Crystal; Space group; Case; Theory; Remark; Result; lab value
monoclinic HfZrTi2Si2Ge2; Pm, no. 6; -3% (100) biaxial strain; MACE-MPA-0 (machine-learned potential); -; "E_strain 25.28 meV atom⁻¹; mean in-plane stress σ∥ (positive = tensile) -8.269 GPa"; -
β-Sn3N4; -; -; PBE+D3(BJ); -; E_form 0.20 eV per atom; -
tetragonal Sr2CdTeS6; I4/m, no. 87; -; DFT-PBEsol; -; E_form -0.83 eV per atom; -
cubic Rb2TlSbCl6; Fm-3m, no. 225; -; HSE06@PBE; -; calculated direct gap Eg,dir 1.768 eV; -
rhombohedral MgAl2O4; R3m, no. 160; -; revPBE; -; average electron effective mass 0.38 mₑ; -
R8 Si; R-3, no. 148; uniaxially strained by +1% along [0001]; DFT-r2SCAN; -; cell volume per atom 18.4 Å3/atom; unstrained Si (Fd-3m): volume 20.02 Å³/atom (298 K, diffraction)
monoclinic PdCo2Ni; P2_1/m, no. 11; -; DFT-PBE; -; "mean density of states in a window of roughly ±0.2 eV centred on EF 0.939 states/eV per atom; spin polarization near EF -67.45 %; largest single-site spin moment (m_max) 1.792 Bohr magnetons"; -
monoclinic Pd2Ni6Ge7Si; Pm, no. 6; -0.5% (001) biaxial strain; DFT-r2SCAN; -; "longest Ni bond length in the first coordination shell 2.884 Å; perpendicular strain ε⊥ along the (001) normal 0.548 %"; -
Re2SSe3; -; sheet, in the W2SSe3 lattice; DFT-PBEsol; -; mean density of states in a window of roughly ±0.2 eV centred on EF 0.348 states/eV per atom; -
trigonal MgHg3Zn2S6; P3m1, no. 156; -; DFT-PBE; -; cell volume per atom 23.9 Å3/atom; -
CdMnS2; P3m1; -; DFT-PBE; not the ground state; cell volume per atom 24.2 Å3/atom; -
trigonal Cu2InAlO4; P-3m1, no. 164; -; DFT-PBEsol; -; "polycrystalline shear modulus in the Voigt-Reuss-Hill approximation 47.94 GPa; isotropic Young's modulus in the Voigt–Reuss–Hill (VRH) scheme 130.1 GPa; elastic tensor component C11 199.1 GPa; elastic tensor component C12 85.62 GPa; elastic tensor component C13 111.3 GPa"; -
L10 NbIr; -; -; DFT-r2SCAN; -; cell volume per atom 15.9 Å3/atom; volume 15.66 Å³/atom (diffraction)
cubic Ru2FeV; Fm-3m, no. 225; -; DFT-PBEsol; -; "mean density of states in a window of roughly ±0.2 eV centred on EF 0.940 states/eV per atom; Fermi velocity averaged over the Fermi surface 3.081 10⁵ m/s; spin polarization near EF -6.70 %; largest single-site spin moment (m_max) 2.914 Bohr magnetons"; -
hexagonal V4InC3; P6_3/mmc, no. 194; (0001) biaxial strain, ε∥ = +4.5%, ε⊥ = 0; DFT-PBE; -; "mean density of states in a window of roughly ±0.4 eV centred on EF 0.705 states/eV per atom; E_strain 64.77 meV atom⁻¹; mean in-plane stress σ∥ (positive = tensile) 18.10 GPa"; -
orthorhombic TiVO4; Cmmm, no. 65; -; optB88-vdW; -; "mean density of states in a window of roughly ±0.2 eV centred on EF 0.489 states/eV per atom; spin polarization near EF 99.67 %; largest single-site spin moment (m_max) 0.938 Bohr magnetons"; -
trigonal Mg3Cd3SeTe5; P3m1, no. 156; -; DFT (LDA); -; harmonic mean of the directional hole effective masses 0.250 mₑ; -
tetragonal Y2Ti2O5S2; I4/mmm, no. 139; at 4 GPa; DFT-PBEsol; doubtful; static εr 28.5; -
tetragonal Cs2LiSbCl6; P4/mmm, no. 123; P4/mmm configuration, 67% heteroatomic pairs; DFT-PBEsol; -; "theoretical density 3.523 g/cm³; average nearest-neighbor distance ⟨dNN⟩ 2.824 Å"; -
rhombohedral ScGaN2; R-3m, no. 166; -; DFT-PBE; -; average electron effective mass 0.51 mₑ; -
orthorhombic MnFePt2; Pmmm, no. 47; -; DFT-PBE; -; "mean density of states in a window of roughly ±0.4 eV centred on EF 0.640 states/eV per atom; largest single-site spin moment (m_max) 3.575 Bohr magnetons"; -
orthorhombic Mn2PAs; Pmn2_1, no. 31; -; DFT-PBE; -; magnetic moment 0.74 μB per atom; -
Sr2CrReO6; Fm-3m; +3% biaxial strain in the (111) plane, other dimensions held; DFT-PBE; doubtful; "average nearest-neighbor distance ⟨dNN⟩ 2.162 Å; shortest O–neighbor distance in the first coordination shell 1.999 Å; longest O bond length in the first coordination shell 2.016 Å"; -
rhombohedral TaNbV3Mn; R3m, no. 160; -1% (0001) biaxial strain; DFT-PBE; -; "mean density of states in a window of roughly ±0.2 eV centred on EF 0.494 states/eV per atom; E_strain 2.959 meV atom⁻¹; mean in-plane stress σ∥ (positive = tensile) -2.997 GPa"; -
hexagonal MgS; P6_3mc, no. 186; -0.75% (11-20) biaxial strain; DFT (LDA); -; average electron effective mass 0.24 mₑ; -
tetragonal TiTaO4; P-42_1m, no. 113; -0.75% (001) biaxial strain; AM05; -; "mean density of states in a window of roughly ±0.4 eV centred on EF 0.529 states/eV per atom; spin polarization near EF 44.03 %; largest single-site spin moment (m_max) 0.639 Bohr magnetons; E_strain 1.597 meV atom⁻¹; mean in-plane stress σ∥ (positive = tensile) -2.762 GPa"; -
bixbyite Al2O3; Ia-3, no. 206; -; DFT-PBE; -; average electron effective mass 0.37 mₑ; -
FeAl2F9; P-3m1; -; DFT-PBE; -; largest single-site spin moment (m_max) 4.186 Bohr magnetons; -
tetragonal TaNbRu2; P4/mmm, no. 123; -; DFT-PBEsol; -; cell volume per atom 15.6 Å3/atom; -
monoclinic CaCdI4; C2/m, no. 12; -; PET-OMat-S+D3(BJ) (machine-learned potential); -; E_form -1.40 eV per atom; -
monoclinic LiAgGeS3; P2_1, no. 4; -; HSE06@PBE; -; calculated energy gap 2.86 eV; -
monoclinic ZrTiO4; C2/m, no. 12; (010) biaxial strain, ε∥ = +1.5%, ε⊥ = 0; DFT-PBEsol; -; wavenumber of the lowest-lying optical phonon at the Brillouin zone centre (negative if imaginary) 108.1 cm^-1; -